Crystal  Symmetry  System  lab value  Functional  Remark  Result
W  Fm-3m  -  -  PBEsol  -  density of states at the Fermi level 1.331 states/eV per atom
In4GaAlN6  Cm  -  -  LDA  -  average electron effective mass 0.09 m0
CuAl  P-6m2  -  -  PBE  -  near-Fermi-level density of states (DOS, window half-width ≈ 0.2 eV) 0.244 states/eV per atom; mean magnitude of the group velocity on the Fermi surface 8.679 10⁵ m/s
FeNi  Pm-3m  on the lattice of FePd  unstrained FeNi (alloy, Fm-3m): ordered moment 2.6 μB (for Fe, neutron diffuse scattering)  PBE  -  near-Fermi-level density of states (DOS, window half-width ≈ 0.2 eV) 1.855 states/eV per atom; degree of spin polarisation around EF -80.93 %; largest atomic spin magnetic moment 3.128 Bohr magnetons
trigonal selenium  -  -3.6% biaxial strain in the (10-10) plane  -  vdW-DF-cx  -  total energy per atom referenced to zero strain 13.47 meV atom⁻¹; mean biaxial stress (tension positive) -2.329 GPa
KLaZr2O6  I-42m  -2.4% biaxial strain in the (001) plane  -  r²SCAN  -  atomic volume 13.5 Å^3/atom
P2TaNbO8  Pm  -  -  PBEsol  -  atomic volume 13.0 Å^3/atom
Zr3Sn3N8  R3  -  -  MACE-MPA-0 (machine-learned potential)  without LO-TO splitting  highest-frequency Γ mode without LO–TO splitting 613 cm^-1